Computed values

| compound | symmetry | method | energy of formation [eV/atom] | expt. |
|---|---|---|---|---|
| chromium niobate (CrNbO4) | Imma | DFT-HSE06 | -2.57 | - |
| AlB2-type zirconium diboride | P6/mmm | DFT-r2SCAN | -1.06 | formation enthalpy = -279 kJ/mol (298 K, calorimetry) |
| Cu2Sb-type MnAlGe | P4/nmm | DFT-PBEsol | -0.20 | - |
| Cs3Zr2Cl9 | R-3m | r2SCAN+rVV10 | -2.29 | - |